Computed values

Compound; Symmetry; Case; Functional; Remark; Result; observed
In5GaN6; P3m1; neutral In vacancy (site 2 of 5), 36-atom cell; GGA-PBE; -; "net spin magnetization integrated over the cell 3 Bohr magnetons; maximum local spin moment 0.485 Bohr magnetons"; -
tetragonal PbBi intermetallic; P4/mmm; (110)-oriented surface, 15.0 Å slab; r²SCAN+SOC; -; mean density of states in a window of roughly ±0.2 eV centred on EF 0.558 states/eV per atom; -
BaSnF4; P4/nmm; sheet, 1 layer; PBE+D3; -; energy of cleavage 0.21 J m-2; -
trigonal SSeSi; P3m1; 2D sheet, 3 ML; PBE+D3(BJ); -; computed lowest direct band-gap energy E_dir 0.954 eV; -
Nb3NiZn; I4mm; -; PET-OMat-S (machine-learned potential); -; bulk elastic modulus 155 GPa; -
hexagonal strontium copper antimonide (SrCuSb); P6₃/mmc; neutral vacant Cu site, 24-atom simulation cell; GGA-PBEsol; -; mean density of states in a window of roughly ±0.4 eV centred on EF 0.147 states/eV per atom; -
rutile-type O₂Si(100) slab; -; 12.6 Å slab; GGA-PBEsol; -; computed lowest direct band-gap energy E_dir 4.634 eV; bulk O2Si (P42/mnm): optical gap 8.75 eV (single crystal, 290 K, optical absorption threshold)
orthorhombic LaScO3; Pnma; (100) surface, 5.8 Å film; SevenNet-l3i5 (machine-learned potential); -; E_surf 0.95 J m-2; -
monoclinic Al₂O₇Si₂(001) slab; C2/c; 4.4 Å slab; optB88-vdW; doubtful: it includes the strain energy of another functional's geometry; E_surf 1.63 J m-2; -
trigonal C₂N₂Nb₃Zr(112̄0) slab; P3m1; 6.1 Å slab; GGA-PBEsol; -; "average distance from each atom to its closest neighbor 2.087 Å; film thickness (nucleus to nucleus) 4.761 Å; closest atom–atom distance 2.009 Å"; -
Hg3O2Cl2; P21/c; -; HSE06@PBE; -; computed lowest direct band-gap energy E_dir 1.260 eV; -
beta-brass (CuZn); Pm-3m; (110) surface, 4.2 Å film; LDA; -; mean density of states in a window of roughly ±0.2 eV centred on EF 0.498 states/eV per atom; -